Calculated properties

DFT (r2SCAN) predicts that Ra₂LaMoO₆ (radium lanthanum molybdenum oxide) (Fm3̄m) (biaxially strained by -1.5% in the (001) plane) has a volume of 16.1 Å³ per atom.
DFT-PBEsol predicts that intermetallic Sc₃Ru₂Al (P4/mmm) has a volume of 17.0 Å³ per atom.
HSE06+D3(BJ) predicts that ZrMo2S8 (P-3m1) has a volume of 23.7 Å³ per atom.
DFT-PBEsol predicts that MoP₂ (molybdenum phosphide) (C2/m) has a volume of 14.3 Å³ per atom.
DFT (r2SCAN) predicts that Cd₂Zn₃S₃Se₂ (R3m) has a volume of 23.0 Å³ per atom.
rSCAN predicts that HfTa₅C₆ (hafnium tantalum carbide) (P3̄m1) has a volume of 11.3 Å³ per atom.
PET-OMat-S (machine-learned potential) predicts that Mg₂BeZn₃Te₆ (magnesium beryllium zinc telluride) (P3m1) has a volume of 30.0 Å³ per atom.
DFT (r2SCAN) predicts that SnSiS₂Se₂ (C2) has a volume of 27.5 Å³ per atom.
When Sb2Se2Te (R3m) is measured, the volume is 28.79 Å³/atom (diffraction). HSE06+D3(BJ) gives Sb2Se2Te (C2/m) a volume of 26.8 Å³ per atom.
r²SCAN+SOC gives intermetallic YZn₃Ga₄ (P4/mmm) a volume of 17.9 Å³ per atom.
hybrid DFT (HSE06) gives Tl4Pt2S2TeSe (Cm) a volume of 27.1 Å³ per atom.
DFT (r2SCAN) gives PNS (P3₂) a volume of 16.3 Å³ per atom.
MACE-MPA-0 (machine-learned potential) predicts that Hg2Zn3Se4Te (R3m) (at 6 GPa) has a volume of 25.0 Å³ per atom.
Experimentally, CuS (P63/mmc) has a volume of 17.01 Å³/atom (diffraction). rVV10 predicts that CuS (copper sulfide) (Pmmn) has a volume of 17.8 Å³ per atom.
r²SCAN+D4 gives CsCaN3O6 (R3) a volume of 15.2 Å³ per atom.
rVV10 gives GdHAt2 (P63/mmc) a volume of 29.3 Å³ per atom.
MS1 gives Cu₃Sb (copper antimonide) (P6₃/mmc) a volume of 14.2 Å³ per atom.
r²SCAN+D3(BJ) gives ScZr₂PdCu₂Al₃ (Amm2) a volume of 16.6 Å³ per atom.
When MgSiO3 (Pbca) at ambient pressure is measured, the volume is 10.39 Å³/atom (diffraction). revTPSS gives LiNbO3-type MgSiO₃ (at a pressure of 4.5 GPa) a volume of 8.3 Å³ per atom.
DFT-PBEsol predicts that SnGeO4 (P21/c) has a volume of 9.9 Å³ per atom.
PET-OMAD-S (machine-learned potential) gives Be2CdS2Se (Cmc21) a volume of 17.9 Å³ per atom.
DFT-PBEsol predicts that Pb₃SnO₆ (lead tin oxide) (R3̄) (at a pressure of 3 GPa) has a volume of 14.0 Å³ per atom.
rVV10 predicts that CdSn₃O₄ (cadmium tin oxide) (Amm2) (biaxially strained by +2% in the (001) plane) has a volume of 18.8 Å³ per atom.
DFT-PBEsol predicts that intermetallic BaYZn (P4/mmm) has a volume of 31.2 Å³ per atom.